magnesium lead zinc selenide Mg2PbZnSe4 (space group I-42m) by HSE06 → volume 28.4 Å³/atom
InGaB2Sb4 (space group Amm2) by HISS → volume 24.0 Å³/atom
K2AgAuTe2 (space group P-6m2) by r2SCAN → volume 31.6 Å³/atom
Cd4HgS4Te (space group I-4m2) by PBEsol → volume 26.5 Å³/atom
NaIrTe2 (space group P63/mmc), -0.75% biaxial strain in the (0001) plane by LDA → volume 24.9 Å³/atom
scheelite-type CaWO4, at 12 GPa by HSE06 → volume 11.7 Å³/atom; vs measured: CaWO4 (I41/a) at ambient pressure: volume = 13.04 Å³/atom (298 K, diffraction)
In2AlGaP2Sb2 (space group Pm) by rev-vdW-DF2 → volume 27.5 Å³/atom
Y2Ge2O7 (space group C2/m), -1% biaxial strain in the (001) plane by CHGNet 0.3.0+D3(BJ) (machine-learned potential) → volume 14.2 Å³/atom; vs measured: unstrained Y2Ge2O7 (P41212): volume = 13.02 Å³/atom (diffraction)
intermetallic Pd2Ga3 (space group P-3m1) by SG4 → volume 16.0 Å³/atom
CdI2-type SiS2, +0.75% uniaxial strain along [11-20] by PBEsol+D3 → volume 17.5 Å³/atom; vs measured: unstrained SiS2 (I-42d): volume = 21.34 Å³/atom (diffraction)
AuIn2 (space group Fm-3m), +0.8% uniaxial strain along [111] by AM05 → volume 23.8 Å³/atom; vs measured: unstrained AuIn2 (Fm-3m): volume = 22.91 Å³/atom (diffraction)
Al3PAs2 (space group P3m1), at 6 GPa by PBEsol → volume 20.6 Å³/atom
Sn5Ge2Si3 (space group Imm2), -1.6% biaxial strain in the (100) plane by HSE06 → volume 27.0 Å³/atom
intermetallic NbV2Al (space group I4/mmm) by PBEsol → volume 14.8 Å³/atom
nickel silver antimonide Ni4AgSb (space group C2/m) by r2SCAN+rVV10 → volume 12.9 Å³/atom
AlB2-type ScZn2, -2% biaxial strain in the (0001) plane by HSE06 → volume 17.1 Å³/atom
α-SnS (space group Pnma), -1% uniaxial strain along [001] by PET-OMat-S (machine-learned potential) → volume 25.6 Å³/atom; vs measured: unstrained SnS (Pnma): volume = 24.19 Å³/atom (diffraction)
intermetallic LaCoPt2Al2 (space group Cccm) by PBEsol → volume 16.9 Å³/atom
TiAgAl2 (space group P4mm) by PBEsol → volume 16.1 Å³/atom
beryllium magnesium telluride BeMg3Te4 (space group P-43m) by PBEsol+U+D3(BJ)-ATM → volume 29.2 Å³/atom
Ta2CoAl3 (space group R-3m), at 5 GPa by PBEsol → volume 14.0 Å³/atom
MgCd5Pt4Au2 (space group I4/mmm) by MS0 → volume 16.9 Å³/atom
intermetallic NbRhPtZn (space group I-4m2) by LDA → volume 14.5 Å³/atom
intermetallic VMnIrNi (space group Pmmm), -2% uniaxial strain along [100] by r2SCAN (remark: doubtful) → volume 12.7 Å³/atom